[r2SCAN+rVV10] trigonal ordered In₀.₅Ga₀.₅As in P3m1: calculated lowest direct bandgap = 0.221 eV; vs experiment: In0.5Ga0.5As (alloy, F-43m): band gap = 0.72 eV (polycrystal, 300 K, direct, n = 5e16 to 2.5e18 cm-3, photoconductivity)
[revPBE] monoclinic magnesium metagermanate in C2/m (remark: doubtful): m_h* (harmonic average over directions) = 5.657 m0
[SevenNet-l3i5 (machine-learned potential)] orthorhombic calcium magnesium silicide in Pnma, neutral Mg_Ca, 24-atom cell, from the pure elements: ΔE_f = 1.09 eV
[revPBE] tetragonal sodium tetraselenophosphate in P4̄2₁c: m_h* (harmonic average over directions) = 0.897 m0
[PBEsol] EuMnCoAs2 in I-4m2, (100) surface, 7.9 Å film: magnetic moment = 1.83 μB/atom
[PBEsol] tetragonal Pb₃STe₂ in I4/mmm (remark: without LO-TO splitting): highest optical phonon frequency at Γ = 174 cm⁻¹
[PBEsol] monoclinic Ba₄FeNiO₈ in Pc, neutral Va_O (site 8 of 8), 28-atom cell, from the pure elements (remark: doubtful: it includes the strain energy of another functional's geometry): ΔE_f = 1.94 eV
[r2SCAN] Ruddlesden-Popper Ba2SnO4 in I4/mmm: volume = 16.5 Å³/atom; vs experiment: volume = 16.17 Å³/atom (diffraction)